Simulation summary

ordered Ga0.75Al0.25P in Amm2 ((001) biaxial strain, ε = -1.5%) was studied in PET-OMat-S (machine-learned potential), where its cell volume per atom equals 20.5 Å3/atom.
TiSiO4 in F-43m was studied in rigid-ion Morse (force field), where its frequency of the lowest Γ-point optical mode (negative values denote imaginary frequencies) equals 79.52 cm^-1.
In the lab, BP (cubic, F-43m) shows a density of 2.97 g/cm³. Within DFT-PBEsol, boron phosphide (BP) in P63/mmc is found to have a ρ of 3.432 g cm⁻³, an average nearest-neighbor distance of 2.163 Å, a unit cell dimension a of 3.034 Å, a c-axis length of 5.072 Å and a shortest B–X distance (X any atom) of 2.163 Å.
Within rVV10, B6 N5 P1 in R32 is found to have a formation energy from the elements of -0.85 eV per atom.
Co4 Fe7 Ni3 in P4/mmm (under 16 GPa) was studied in DFT-PBE, where its total magnetic moment per atom equals 1.92 μB per atom.
When CoPd (alloy, Fm-3m) is measured, the saturation moment per atom is 1.165 μB (magnetic induction). CoPd in P4/mmm was studied in DFT (LDA), where its total magnetic moment per atom equals 1.05 μB per atom.
Within DFT (LDA), In1 Ni1 Sn2 in P-6m2 is found to have a cell volume per atom of 21.5 Å3/atom.
Within DFT-PBEsol, Al1 N3 Sc2 in P-3m1 (+2% uniaxial deformation along [11-20], cell otherwise fixed) is found to have an average nearest-neighbor distance of 2.153 Å, a minimum first-shell distance around N of 2.093 Å and a longest N–X distance (X = first-shell neighbor) of 2.226 Å.
lonsdaleite germanium (+2.4% [11-20] uniaxial strain) was studied in PET-OMat-S (machine-learned potential), where its frequency of the lowest Γ-point optical mode (negative values denote imaginary frequencies) equals 48.63 cm^-1.
Within DFT-PBE, Hf1 N6 Nb5 in Cmmm is found to have a DOS within ~0.4 eV of EF of 0.451 states/eV per atom.
Within rSCAN, ordered Sn0.2Si0.8C in P3m1 (+1.5% [11-20] uniaxial strain) is found to have an average electron effective mass of 0.42 m₀.
Within DFT-PBEsol, ordered Sn0.4Si0.6 in Cm is found to have a unit cell dimension a of 21.52 Å, a unit-cell parameter b of 4.153 Å, a c-axis length of 5.881 Å, a ρ of 4.221 g cm⁻³, an average nearest-neighbor distance of 2.464 Å and a ∠(a, c) of the conventional cell of 105.6 degrees.
NiTa2 in Fm-3m was studied in WC, where its DOS within ~0.2 eV of EF equals 1.214 states/eV per atom.
Within DFT-PBE, Ir1 O6 Sr2 Ti1 in P4/mbm is found to have a cell volume per atom of 12.3 Å3/atom.
Within DFT-PBEsol, PtCo3Si4 in Amm2 is found to have a DOS within ~0.2 eV of EF of 0.588 states/eV per atom, a degree of spin polarisation around EF of -29.91 % and a largest local spin magnetic moment μ_spin of 0.447 μ_B.
Within SevenNet-0 (machine-learned potential), Li2GaBC2 in P-6m2 is found to have a frequency of the lowest Γ-point optical mode (negative values denote imaginary frequencies) of -218.2 cm^-1.
Within DFT-PBEsol, ordered In0.5Al0.5P0.5Sb0.5 in Pmm2 is found to have a cell volume per atom of 27.0 Å3/atom.
Within DFT (LDA), TaCrN2 in P4/mmm (+3% biaxial strain in the (001) plane) is found to have a total magnetic moment per atom of 0.59 μB per atom.
ordered MoS1.5Se0.5 in P3m1 was studied in rVV10, where its cell volume per atom equals 19.2 Å3/atom.
As measured, Cu (Fm-3m) has a volume of 11.60 Å³/atom (diffraction). Within DFT (r2SCAN), copper (Cu) in Fm-3m is found to have a cell volume per atom of 11.6 Å3/atom.
Al3 Co2 Mn3 in P-6m2 was studied in DFT-PBE, where its DOS within ~0.2 eV of EF equals 0.716 states/eV per atom, its degree of spin polarisation around EF equals -12.44 % and its largest local spin magnetic moment μ_spin equals 3.135 μ_B.
Ge7Si in P3m1 (-0.75% uniaxial strain along [11-20]) was studied in DFT (r2SCAN), where its frequency of the lowest Γ-point optical mode (negative values denote imaginary frequencies) equals 53.47 cm^-1.
Within SevenNet-0 (machine-learned potential), a sheet of Te4 Ti1 W1 is found to have a formation energy from the elements of -0.46 eV per atom.
ScInN2 in R-3m was studied in PET-OMat-S+D3(BJ) (machine-learned potential), where its cell volume per atom equals 12.0 Å3/atom.
Nb1 S4 Se4 W3 in P-6m2 was studied in PBE+D3(BJ) (remark: doubtful), where its DOS within ~0.4 eV of EF equals 0.228 states/eV per atom.
ordered Hf0.75Zr0.25O2 in P-4m2 was studied in AM05 (remark: doubtful), where its hole effective mass mh* harmonically averaged over directions equals 1.186 m₀.
Within PET-OMat-S (machine-learned potential), Ag3 Cu1 Pd2 Sn2 in Pm is found to have a frequency of the lowest Γ-point optical mode (negative values denote imaginary frequencies) of 60.04 cm^-1.
Au1 Bi1 Pd2 in Fm-3m was studied in PET-OMAD-S (machine-learned potential), where its shear modulus (VRH average) equals 21.78 GPa, its Young's modulus (Voigt–Reuss–Hill average) equals 62.10 GPa, its elastic modulus C11 equals 149.2 GPa, its elastic modulus C12 equals 134.9 GPa, its elastic modulus C44 equals 43.99 GPa and its isotropic Poisson ratio (VRH) equals 0.426.
Within DFT-PBEsol, a sheet of Mo1 S1 Se1 (uniaxial strain of +2% in the sheet plane, transverse to the shortest primitive vector, no Poisson relaxation) (remark: doubtful) is found to have an ionisation energy of 6.06 eV.
Al2 In1 N6 Sc3 in P3m1 was studied in PET-OMAD-S (machine-learned potential) (remark: without LO-TO splitting), where its highest optical phonon frequency at Γ equals 685 cm^-1.
ordered CdS0.5Te0.5 in P3m1 was studied in PBE+D3 (remark: doubtful: it includes the strain energy of another functional's geometry), where its formation energy from the elements equals -0.51 eV per atom.
Within SevenNet-0 (machine-learned potential), ordered In0.5Al0.5As0.5P0.5 in Pm (remark: without LO-TO splitting) is found to have a highest optical phonon frequency at Γ of 371 cm^-1.